First-principles data

[r²SCAN+rVV10] monoclinic IrSbSe₄ in C2/m: crystal density = 7.30 g/cm³, energy relative to competing phases = -20 meV atom⁻¹, cohesive energy per atom = 3.89 eV per atom
[DFT-r2SCAN] LiAl5O8 in P4332: compression modulus = 214 GPa
[DFT-r2SCAN] tetragonal Zr₄PdGa in I422, (1 1 1) facet: work function φ = 3.85 eV
[DFT-r2SCAN] Sr5Si3 in I4/mcm: E_f = -0.48 eV per atom [experimental value: formation enthalpy -350 kJ/mol, or -0.454 eV/atom (powder, 298 K, Knudsen effusion mass spectrometry and weight loss)]